crystal & symmetry & system & functional & remark & result & observed \\
\hline
BaRuN & P4$_2$/mmc & - & GGA-PBEsol & without LO-TO splitting & highest Γ-point phonon frequency 705 1/cm & - \\
cubic double perovskite Sr$_2$AlNbO$_6$ & - & - & MACE-MPA-0 (machine-learned potential) & - & atomic volume 12 Å³/atom & - \\
Na$_2$PbSnCl$_6$ & R3 & - & r²SCAN & - & crystal density 3.386 g/cm3; mean nearest-neighbour (NN) spacing 2.729 Å; unit-cell parameter a 7.294 Å; cell parameter along the c axis 18.67 Å; average nearest-neighbor distance at the 6-coordinate Pb site 2.928 Å & - \\
CaCu$_2$Al & R-3m & - & PET-OMAD-S (machine-learned potential) & - & formation energy from the elements -0.2 eV atom⁻¹ & - \\
PbTiO3 & R3c & - & PET-OMAD-S (machine-learned potential) & - & atomic volume 12 Å³/atom & PbTiO3 (P4mm): volume 12.63 Å³/atom (diffraction) \\
CdAl$_2$ & Fm-3m & - & HSE & - & lowest q = 0 optical phonon frequency ν$_{opt}$ (minus sign if imaginary) 189.3 1/cm & - \\
RhPdZnAl & P4mm & +3% [110] uniaxial strain & GGA-PBEsol & - & average DOS within approximately ±0.2 eV of the Fermi level 0.291 states/eV per atom; avg. Fermi velocity v$_F$ 6.175 10⁵ m/s; E$_{strain}$ 8.488 meV per atom; σ (uniaxial, tension positive) 6.708 GPa & - \\
Ba2AuIn3 & Cm & at 4 GPa & PET-OMat-S (machine-learned potential) & without LO-TO splitting & highest Γ-point phonon frequency 148 1/cm & - \\
HfPtSi & F-43m & under 10 GPa pressure & GGA-PBEsol & - & lowest q = 0 optical phonon frequency ν$_{opt}$ (minus sign if imaginary) 202.8 1/cm; average lattice thermal conductivity at 300 K 40.69 W/(m K); mean phonon thermal conductivity κ$_{ph}$ at 300 K, excluding phonon-isotope scattering 42.12 W/(m K) & - \\
TiRh$_7$ & Fm-3m & - & GGA-PBEsol & - & Poisson's ratio (Voigt–Reuss–Hill average) 0.253; isotropic aggregate V$_P$ 6.523 km s⁻¹; S-wave velocity of the polycrystalline material 3.752 km s⁻¹; θ$_D$ from the mean sound velocity 519.9 K & - \\
SrNbNO$_2$ & P4mm & - & PET-OMAD-S (machine-learned potential) & without LO-TO splitting & highest Γ-point phonon frequency 769 1/cm & - \\
SnSi$_5$ & Cmc2$_1$ & - & r²SCAN & - & crystal density 3.025 g/cm3; mean nearest-neighbour (NN) spacing 2.385 Å; unit-cell parameter a 3.950 Å; lattice parameter b 11.05 Å; cell parameter along the c axis 13.04 Å; average nearest-neighbor distance at the 4-coordinate Sn site 2.558 Å & - \\
SrFe$_2$C$_2$ & I4/mmm & - & GGA-PBEsol & - & bulk modulus 135 GPa & - \\
SrCuO$_2$ & Cmcm & under 5 GPa pressure & LDA+U & - & computed energy band gap 0.0 eV & SrCuO2 (Cmcm) at ambient pressure: band gap 1.42 eV (single crystal, 300 K, polarized absorption) \\
monoclinic Cs3RbLi2P2 & Pm, #6 & - & PET-MAD-S 1.6 (machine-learned potential) & - & lowest q = 0 optical phonon frequency ν$_{opt}$ (minus sign if imaginary) 40.55 1/cm & - \\
A15 V$_3$Pt & Pm-3n & -1.5% [110] uniaxial strain & r2SCAN+SOC & - & atomic volume 14 Å³/atom & unstrained V3Pt (Pm-3n): volume 13.95 Å³/atom (diffraction) \\
Nb$_4$MoWC$_2$N$_4$ & Cm & - & GGA-PBEsol & - & average DOS within approximately ±0.4 eV of the Fermi level 0.207 states/eV per atom; Hill-averaged shear modulus G$_H$ 226.7 GPa; Young's modulus E in the Hill approximation 557.7 GPa; frequency of the highest optical mode at Γ in the computed cell 679.3 1/cm; mixing enthalpy with respect to Amm2 Nb$_2$WCN$_2$ and Amm2 Nb$_2$MoCN$_2$ -1.090 meV per atom; Poisson's ratio (Voigt–Reuss–Hill average) 0.230 & - \\
rhombohedral As1 Cu3 K2 P1 Rb1 & R3m & - & DFT-LDA & doubtful & orientationally averaged electronic relative permittivity ε$_r$,∞ 8.437; long-wavelength refractive index n$_∞$ averaged over polarisation directions 2.905 & - \\
Co$_4$GaAlSn$_2$ & Pmmm & - & r²SCAN & - & crystal density 8.855 g/cm3; mean nearest-neighbour (NN) spacing 2.584 Å; unit-cell parameter a 3.025 Å; lattice parameter b 4.202 Å; cell parameter along the c axis 8.406 Å; average bond length from Al to its 8 closest atoms 2.590 Å & - \\
Sc$_2$HfN & Immm & ε$_{biax}$ = -2.4% in the (001) plane & DFT-LDA & - & computed energy band gap 0.0 eV & - \\
Pt2AgAu5 & I4/mmm & -3% uniaxial strain along [110] & EAM (force field) & - & atomic volume 16 Å³/atom & - \\
Sc$_2$InGaN$_4$ & C2/m & - & GGA-PBEsol & - & formation energy from the elements -1.0 eV atom⁻¹ & - \\
Cd4MgZnSe5Te & Cm & - & r2SCAN0+SOC & - & computed minimum vertical band gap 2.460 eV & - \\
Cs$_2$Li$_2$SeTe & P4mm & - & mBJ & - & m$_h$* (harmonic average over directions) 1.125 m_e & - \\